We ran TASK on AlNOZn in #26 and found that its TASK-calculated energy separation between the lowest direct gap and the fundamental gap is 0.41 eV. When GaGe₂LaO₇ in #14 is calculated with r2SCAN, the elongation of the equilibrium crystal habit is 1.176, the Wulff shape flatness is 1.16, the area fraction of the dominant facet family in the Wulff shape is 25 %, the Wulff-shape surface energy Σγ_hkl A_hkl/ΣA_hkl is 1.03 J m⁻², the energy of formation of a 5 nm nanocrystal is -2.272 eV per atom and the Wulff crystal sphericity is 0.92. When CsHg(NO3)Br2 in P63/mmc is calculated with r2SCAN+rVV10, the enthalpy of formation is -0.88 eV per atom. When C₃HfTi₂ in #71 is calculated with r2SCAN, the average volume per atom is 11.0 A^3/atom. When interstitial H in Pd3Pb2As in Cmc21 is calculated with r2SCAN, the interstitial hydrogen binding energy is -0.50 eV, the effective volume of one added hydrogen atom is 6.4 Å3 and the change in total cell magnetisation on addition of one hydrogen atom is 0.00 Bohr magnetons. We ran r2SCAN on the (102) surface of Sc5Co2Ir in I4/mcm and found that its E_surf is 1.41 J m⁻². When trigonal Bi₂Ge₂Te₅ is calculated with r2SCAN+rVV10, the calculated bandgap is 0.74 eV. We ran r2SCAN on BaCu₄S₄ in #87 and found that its calculated bandgap is 0.00 eV. We ran GIPAW in r2SCAN-L, on the structure from r2SCAN on NaBa4Sb3O12 in Im-3m (element: O) and found that its average ¹⁷O chemical shift is 231 ppm and its largest ¹⁷O shielding span Ω is 104 ppm. When Bi₂Ga₄O₉ in #55 is calculated with DD-r2SCANH with spin-orbit coupling, the calculated bandgap is 4.95 eV. In experiments on Bi2Ga4O9 (Pbam), the band gap is 2.75 eV (powder). We ran r2SCAN+U on LiNiNbO4 in P4322 (remark: the magnetic order is undecided) and found that its magnetic moment is 0.29 Bohr magnetons per atom. When double perovskite Ca₂O₆ScTa is calculated with PBEsol, the K0 is 165 GPa.